Crystal; Space group; Theory; Remark; Volume [Å³/atom]; lab value
Sn₈GaTlZn₆Ba₄; I4̄2m, no. 121; HSE; -; 26.8; -
YLuCl3F3; Fmm2; PET-MAD-S 1.6 (machine-learned potential); -; 26.5; -
Pt₂PdF₉; P321, no. 150; vdW-DF-cx; doubtful: it relaxed to a cell whose proportions differ from the given one's by over 8%; 13.5; -
HgZnTe₂; Cm, no. 8; Stillinger-Weber (force field); -; 30.9; -
AgCu₃Ni₄Co₄Al₄; Immm, no. 71; MACE-MPA-0 (machine-learned potential); -; 12.0; -
HfTi3Mo2C4N2; C2; GGA-PBEsol; -; 10.2; -
PbSnBaTe₃; C2/m, no. 12; PET-MAD-S 1.6 (machine-learned potential); -; 36.9; -
AuPdSrAsSb; P4/nmm, no. 129; SevenNet-0 (machine-learned potential); -; 23.6; -
TiCsSeS₂; P1̄, no. 2; GGA-PBEsol; -; 30.3; -
Cs2NiCl5; I4mm; GGA-PBEsol; -; 31.6; -
InAlAu₂Ti₂; Amm2, no. 38; r²SCAN; -; 17.4; -
zinc-blende MgSe; F-43m; GGA-PBEsol; -; 26.2; -
IrSrSi; P4/nmm, no. 129; MACE-MPA-0 (machine-learned potential); doubtful: it relaxed to a cell whose proportions differ from the given one's by over 8%; 23.4; -
Pd4Au5; Immm; r²SCAN; -; 16.3; -
BaCa6; R-3; MACE-MPA-0 (machine-learned potential); -; 44.6; -
BiBaK; P6₃/mmc, no. 194; GGA-PBEsol; -; 39.3; -
Cu₂AgSrSb₂; P3̄m1, no. 164; GGA-PBEsol; -; 21.3; -
n = 2 Ruddlesden–Popper Ti₂Sr₃O₇; -; GGA-PBEsol; -; 12.8; volume 12.92 Å³/atom (diffraction)
Ti2RuNiBi2; I-42d; MACE-MPA-0 (machine-learned potential); -; 19.7; -
Sn₃CuNi₃; Cm, no. 8; GGA-PBEsol; -; 16.1; -
Hg₄CdS₂Se₃; Cm, no. 8; Stillinger-Weber (force field); -; 26.8; -
Ag₃PSe₄; Pmn2₁, no. 31; r²SCAN; -; 24.4; -
PtNiMn₂S₄O₁₆; C2/m, no. 12; PET-OMat-S (machine-learned potential); -; 12.6; -
TiTe₃ (titanium tritelluride); P2₁/m, no. 11; r2SCAN+D3(BJ); -; 27.1; -
Zr₂HfN; R3̄m, no. 166; PET-OMat-S (machine-learned potential); -; 18.0; -
SrSiH₆; R3̄m, no. 166; HSE; -; 9.8; -
rock-salt GaP; Fm-3m; GGA-PBEsol; -; 16.4; GaP (F-43m): volume 20.24 Å³/atom (diffraction)
Al₅PtTi; P4/mmm, no. 123; GGA-PBEsol; -; 16.2; -
SnNbTi₂; Cmcm, no. 63; PET-OMat-S (machine-learned potential); -; 18.2; -
Cd₃MgS₃Se; P3m1, no. 156; HSE; -; 25.7; -
CoSi (cobalt monosilicide); P2₁/c, no. 14; GGA-PBEsol; -; 10.6; -
Pt₂W; C2/m, no. 12; GGA-PBEsol; -; 14.9; -